According to r²SCAN, the (0001) surface of hexagonal OsAl3 (space group P63/mmc, hexagonal) has an E_vac − EF of 4.01 eV. At the strained cells' stresses (r2SCAN) level, LaBiO4 (space group C2/c) shows a longitudinal modulus used as AMSET input of 192 GPa. According to HSE, monoclinic Hg2Zn2TeS3 (space group C2, monoclinic) has a theoretical direct band gap of 1.31 eV. According to Boltzmann equation in r2SCAN, diopside (CaMgSi2O6) (space group C2/c) has a Wigner coherence term as a fraction of the total lattice thermal conductivity at 300 K (r2SCAN, Boltzmann transport) of 7.13 %, a κph anisotropy ratio (max/min, 300 K, r2SCAN-BTE) of 1.78, a smallest eigenvalue of the κL tensor at 300 K (r2SCAN-BTE) of 6.01 W m-1 K-1, a mean phonon Γ/ω at 300 K (r2SCAN BTE) of 1.25 % and a Tr(κL)/3 (r2SCAN, T = 300 K) of 7.83 W m-1 K-1. Experimentally, it has a thermal conductivity of 5.02 W/(m K) (diopside). According to G0W0 from r2SCAN, IrSbS (space group Pca21) has a minimum vertical gap from one-shot GW before the excitonic correction of 2.16 eV. At the perturbation theory (r2SCAN) level, tetragonal CuBeGaSe3 (space group I-42d, tetragonal) (temperature: 600, bands: hse06, carriers: electrons, doping: 19) shows a high-frequency dielectric constant used as input to AMSET of 7.6. At the Boltzmann equation in the hybrid HSE06 level, triclinic nickel(II) metavanadate shows an off-diagonal fraction κOD/κL at 300 K from phonon Boltzmann transport at the HSE06 level of 12.77 % and an average fractional linewidth Γ/ω at T = 300 K from the HSE06 phonon BTE of 2.04 %. At the Boltzmann equation in PET-MAD, on a structure that the potential relaxed and DFT didn't level, MgAl2Te4 (space group I-4) (temperature: 300) shows a mean phonon thermal conductivity κph at 300 K from the Peierls-Boltzmann equation with a learned interatomic potential of 5.50 W m-1 K-1, a largest eigenvalue of the κl tensor at 300 K (MLIP + BTE) of 6.59 W m-1 K-1, a lattice thermal conductivity along the least conductive direction at 300 K (BTE, machine-learned potential) of 4.96 W m-1 K-1, a max/min LTC anisotropy at 300 K (MLIP-BTE) of 1.33, an average isotopically pure lattice thermal conductivity at 300 K (BTE, machine-learning potential) of 5.69 W m-1 K-1 and a phonon ⟨Γ/ω⟩ at 300 K (MLIP, BTE) of 0.70 %. At the the Boltzmann equation for a metal (on r2SCAN's electron-phonon coupling, with PBEsol's spin-orbit correction) level, hexagonal Ta5N6 (space group P63/mcm, hexagonal) shows a conduction-electron mean free path at 300 K calculated with r2SCAN plus any correction for spin-orbit interaction of 1.3 nm, a phonon-limited electrical resistivity at 300 K (r2SCAN, including any spin-orbit correction) of 156.53 micro-ohm cm, a ρ(300 K) for 8 nm × 8 nm wire (r2SCAN, SOC-corrected where applicable) of 132.0 micro-ohm cm, a τ_Drude(300 K) of 3.67 fs, a r2SCAN electrical resistivity anisotropy ratio (max/min, including any SOC correction) of 1.50 and a phonon-limited resistivity at 300 K along the most conductive direction (r2SCAN, with any spin-orbit correction) of 121.73 micro-ohm cm. At the r²SCAN level, the (1 1 0) surface of monoclinic BiRe2O6 (space group C2/c, monoclinic) shows a surface energy of 1.43 J/m². At the r²SCAN level, Mn2Pd4GaSb (space group R-3m) shows an incompressibility of 136 GPa. At the r²SCAN level, the (13-2) surface of Ta2Ni9Cu (space group C2/m) (no spin) shows an E_vac − EF of 4.84 eV. At the r²SCAN level, the (1 1 2) surface of tetragonal SmNi2As2 (space group P4/nmm, tetragonal) (spin-paired calculation) shows an E_vac − EF of 4.12 eV. According to r²SCAN, Zr2TiC3 (space group P-3m1) has a ρ(300 K) for 8 nm × 8 nm wire (r2SCAN, SOC-corrected where applicable) of 49.7 micro-ohm cm, an electron transport relaxation time τtr at 300 K (Drude model, r2SCAN, incl. any SOC correction) of 23.6 fs, a ρph(77 K) from Ziman's formula (r2SCAN, with any SOC correction) of 0.87 micro-ohm cm, a r2SCAN plasma energy including any spin-orbit correction of 3.45 eV, a (1/ρ)(dρ/dT) of the phonon-limited resistivity at 300 K in r2SCAN with any SOC correction of 0.508 % per K and a resistivity anisotropy ρ_max/ρ_min of 1.11. According to r²SCAN, trirutile-type magnesium ditantalate has an incompressibility of 195 GPa. Experiment gives MgTa2O6 (P42/mnm) a bulk modulus of 205.8 GPa (powder, high-pressure synchrotron X-ray diffraction). According to evGW0 from r2SCAN, orthorhombic Hg2CdTe2S (space group Cmc21, orthorhombic) has an Eg^dir (evGW₀) of 0.74 eV. According to r²SCAN, the (2 1 0) surface of tetragonal TiNb4Mo3 (space group P4/mmm, tetragonal) has a surface energy of 2.69 J/m². According to r2SCAN, for the best-conducting or the mean polarisation, LaMg12 (space group I4/mmm) has a lowest plasmon energy ħω_p (highest-conductivity or averaged polarization) of 10.86 eV. At the Boltzmann equation in r2SCAN level, orthorhombic LiNb2O5 (space group Cmcm, orthorhombic) shows a Wigner coherence term as a fraction of the total lattice thermal conductivity at 300 K (r2SCAN, Boltzmann transport) of 5.94 % and a mean phonon Γ/ω at 300 K (r2SCAN BTE) of 5.57 %. According to r²SCAN, LaYBi (space group P4/nmm) has a crystal density of 7.35 g/cm^3, a decomposition energy ΔEd (compound minus competing phases) of 21 meV per atom, an atomization energy per atom of 4.30 eV/atom and a N(EF) of 0.71 per eV per atom. At the r²SCAN level, hexagonal ErHPo (space group P-6m2, hexagonal) shows an incompressibility of 70 GPa. According to r²SCAN, orthorhombic silver indium disulfide has a lattice thermal conductivity κa at 300 K from r2SCAN BTE calculations of 0.84 W m-1 K-1, a b-axis κl at T = 300 K obtained by solving the BTE with the r²SCAN functional of 0.91 W m-1 K-1, a phonon thermal conductivity along the c axis at 300 K from r2SCAN Boltzmann transport calculations of 1.02 W m-1 K-1, a phonon mean-free-path at a normalised accumulated thermal conductivity of 0.5 at 300 K (Peierls–Boltzmann equation, r²SCAN) of 31.4 nm, an average lattice thermal conductivity κL at 300 K without isotope scattering (Boltzmann transport equation, r2SCAN) of 0.93 W m-1 K-1 and a four-phonon scattering rate of heat-carrying phonons normalized to their total rate at 300 K (Boltzmann equation, r2SCAN functional) of 31.0 %. At the r²SCAN level, orthorhombic BaPd2Sn (space group Pmmn, orthorhombic) shows an E_f of -0.76 eV/atom. At the r²SCAN level, rhombohedral Y5N (space group R-3m, rhombohedral) shows an E_f of -0.58 eV/atom.